Simulation summary

## Pt4GeTe5 [R-3m]
HISS results
calculated band gap: 0.0 eV

## CoPtAgCu [Pmm2]
rMS-RPBEl results
remark: doubtful: it includes the strain energy of another functional's geometry
energy of formation: 0.1 eV per atom

## SnSe2 [R-3m]
HSEsol results
calculated band gap: 0.9 eV
observed: SnSe2 (P-3m1): band gap = 1.2 eV (300 K, optical absorption)

## Co₃Pt₂PdNi₂ [Pmmm], -1.2% uniaxial strain along [001]
r2SCAN results
reflectance at 589 nm: 69.36 %
refractive index at 589 nm: 2.649
extinction coefficient at 589 nm: 4.611
refractive index at 193 nm: 1.148
extinction coefficient at 193 nm: 1.664

## VMo₂SiN₂ [P4mm]
LAK results
remark: doubtful: it includes the strain energy of another functional's geometry
energy of formation: -0.2 eV per atom

## Ga₂Al₃BAs₆ [Cm]
r2SCAN results
mean electron mass: 0.20 electron masses

## BaLaNiSbO₆ [Cm], at 2 GPa
HSE06 results
largest spin moment on one atom: 1.738 μB

## cubic cesium silver bismuth bromide, +1% biaxial strain in the (111) plane
PBEsol results
mean electronic relative permittivity: 5.433
long-wavelength refractive index (mean over directions): 2.331
birefringence (extraordinary less ordinary index): -0.004